DFT results

Q: What does PBEsol give for CsBrF2 [Pnnm, No. 58]?
A: The average volume per atom is 27 Å³/atom.

Q: What does PET-OMat-S (machine-learned potential) give for Ir2CuZn [C2/m, No. 12]?
A: The K_0 is 208 GPa.

Task: estimate the HSE06 result for Cu2GaAlS3Se [P1].
Answer: heat of formation -0.8 eV atom⁻¹

Q: What does PBEsol give for Hf2Al [I4/mcm, No. 140]?
A: The average volume per atom is 20 Å³/atom.

Task: estimate the PBEsol result for Al5N3As2 [Cm, No. 8] (remark: without LO-TO splitting).
Answer: ω_max(Γ) 669 1/cm

Q: What does HSE06 give for Li2Se [Fdd2]?
A: The calculated E_g^dir is 3.847 eV.

Task: estimate the HISS+SOC result for Cd4HgS3Te2 [R3m, No. 160].
Answer: average volume per atom 29 Å³/atom

Task: estimate the PBEsol result for Rb2Pd3Se4 [Fmmm, No. 69].
Answer: Hill shear modulus 8.63 GPa, Young's modulus (Voigt–Reuss–Hill average) 22.78 GPa, Voigt-Reuss-Hill Poisson ratio ν_VRH 0.319, aggregate compressional wave velocity V_P 2.401 km s⁻¹ and polycrystalline transverse sound velocity 1.237 km s⁻¹

Task: estimate the r2SCAN50 result for PbHg3Te4 [P-43m, No. 215].
Answer: calculated bandgap 2.1 eV

Task: estimate the HSE06+D3(BJ) result for Ti3Te5Se [P31m, No. 157].
Answer: heat of formation -0.9 eV atom⁻¹

Task: estimate the HSE06 result for LaTlS2 [R-3m, No. 166] (remark: doubtful: it includes the strain energy of another functional's geometry).
Answer: heat of formation -1.7 eV atom⁻¹

Q: What does r2SCAN+SOC give for LaIr2B2C [I4/mmm, No. 139]?
A: The calculated bandgap is 0.0 eV.

Q: What does LDA give for CaCP2 [R-3m, No. 166] (remark: without LO-TO splitting)?
A: The ω_max(Γ) is 1310 1/cm.

Q: What does PBEsol give for SrZnSi2N4 [I-4, No. 82]?
A: The CBM effective mass is 0.33 m₀.

Task: estimate the rSCAN result for CsRbK2OI2 [I4mm].
Answer: average volume per atom 39 Å³/atom

Q: What does PBEsol give for Ba3CaTe4 [Cmmm, No. 65] (under biaxial strain of +1% in the (001) plane)?
A: The static dielectric constant is 14.

Task: estimate the SevenNet-0 (machine-learned potential) result for Mg2CoSn [P63/mmc, No. 194].
Answer: heat of formation -0.1 eV atom⁻¹

Q: What does r2SCAN give for NaPbSb [P63mc] (remark: without LO-TO splitting)?
A: The ω_max(Γ) is 151 1/cm.

Q: What does r2SCAN give for Li5NBr2 [Immm, No. 71]?
A: The average volume per atom is 17 Å³/atom.

Q: What does r2SCAN+D3(BJ) give for Mg2SnSiN4 [I-42m, No. 121] (under an applied pressure of 8 GPa)?
A: The minimum optical phonon frequency ω_min at the Γ point (imaginary modes negative) is 209.6 1/cm, the average electronic part of the relative permittivity is 4.792, the mean long-wavelength refractive index is 2.189 and the double refraction (n_e − n_o) is -0.163.

Q: What does PBEsol give for delafossite PdCoO2 [R-3m] (remark: without LO-TO splitting)?
A: The ω_max(Γ) is 687 1/cm.
Measurements on it find a highest zone-centre phonon of 730 cm⁻¹ (delafossite, single crystal).

Task: estimate the r2SCAN+D4 result for KMgPCl6 [P312, No. 149].
Answer: average electronic part of the relative permittivity 3.102, mean long-wavelength refractive index 1.761 and double refraction (n_e − n_o) -0.166

Task: estimate the LDA result for VZrS3Se [Cm].
Answer: magnetic moment 0.2 μB per atom

Task: estimate the PBEsol+DMFT result for HfZrMo2 [Fm-3m, No. 225] (keeping the HfTaMo2 lattice).
Answer: largest long-lived d-shell local moment in the paramagnetic state 0.249 Bohr magnetons, largest instantaneous d-shell magnetic moment 1.785 Bohr magnetons and QP mass enhancement 1.117